Calculated properties

Ir4Si3As2Te3 (C2)
functional: r²SCAN+rVV10
theoretical least direct gap: 0.92 eV

Ce4O9Pd (Fmmm)
functional: hybrid DFT (HSE06)
theoretical least direct gap: 2.33 eV

sodalite-type Al6Ca4O13
functional: hybrid DFT (HSE06)
theoretical least direct gap: 5.58 eV

NNaSn (R3m)
functional: r²SCAN+rVV10
theoretical least direct gap: 1.79 eV
theoretical band gap with spin-orbit coupling: 1.40 eV

O4TaV (P2/c)
functional: hybrid DFT (HSE06)
theoretical least direct gap: 3.01 eV
theoretical band gap with spin-orbit coupling: 2.98 eV

β-SnSe (Cmcm)
functional: hybrid DFT (HSE06)
theoretical least direct gap: 0.72 eV
theoretical band gap with spin-orbit coupling: 0.45 eV
measured: SnSe (Pnma): band gap 0.9 eV (indirect); SnSe (orthorhombic (GeS-type, Pnma)): smallest direct gap 1.07 eV (single crystal, 20 K, photoreflectance)

O5SSn (Pnna)
functional: hybrid DFT (HSE06)
theoretical least direct gap: 4.74 eV
theoretical band gap with spin-orbit coupling: 4.75 eV
density: 3.33 g/cm³
energy above competing phases: 23 meV/atom

MoS2Se2W (P-6m2)
functional: hybrid DFT (HSE06)
theoretical least direct gap: 1.41 eV
theoretical band gap with spin-orbit coupling: 1.18 eV
measured: MoS2Se2W (alloy, P63/mmc): optical gap 1.74 eV (nanostructure, UV-Vis absorbance)

O13Rb2Ti6 (C2/m)
functional: DFT (r2SCAN)
theoretical least direct gap: 3.29 eV

NaAsS2 (R-3)
functional: hybrid DFT (HSE06)
theoretical least direct gap: 3.35 eV
theoretical band gap with spin-orbit coupling: 3.28 eV
density: 2.65 g/cm³
energy above competing phases: 15 meV/atom
measured: NaAsS2 (P21/c): band gap 2.23 eV; NaAsS2 (monoclinic, P21/c): density 2.86 g/cm³ (directly measured density)

InAlP2 (Pna21)
functional: hybrid DFT (HSE06)
theoretical least direct gap: 2.53 eV
measured: Al0.5In0.5P (alloy, F-43m): smallest direct gap 2.61 eV (film, 6e+17 carriers per cm³, p-type cladding layer in laser structure, photoreflectance)

In2Se4Zn (Fd-3m)
functional: DFT (r2SCAN)
theoretical least direct gap: 0.86 eV
measured: In2Se4Zn (alloy, I-42m): smallest direct gap 1.82 eV

O2Te (Ia-3)
functional: hybrid DFT (HSE06)
theoretical least direct gap: 2.77 eV
density: 5.40 g/cm³
energy above competing phases: 85 meV/atom
measured: O2Te (alpha-O2Te (paratellurite), P41212): smallest direct gap 3.79 eV (powder, diffuse reflectance spectroscopy); O2Te (paratellurite, P41212): density 6.018 g/cm³ (298 K, X-ray diffraction)

AlCuP4Si2 (I-42m)
functional: hybrid DFT (HSE06)
theoretical least direct gap: 1.26 eV

SSeW (Pm)
functional: hybrid DFT (HSE06)
theoretical least direct gap: 1.91 eV
measured: SSeW (alloy, P63/mmc): optical gap 1.77 eV (1 layer, micro-photoluminescence peak)

BeSe (R3m)
functional: hybrid DFT (HSE06)
theoretical least direct gap: 5.06 eV
measured: BeSe (zincblende, F-43m): smallest direct gap 5.5 eV (direct gap at zone centre)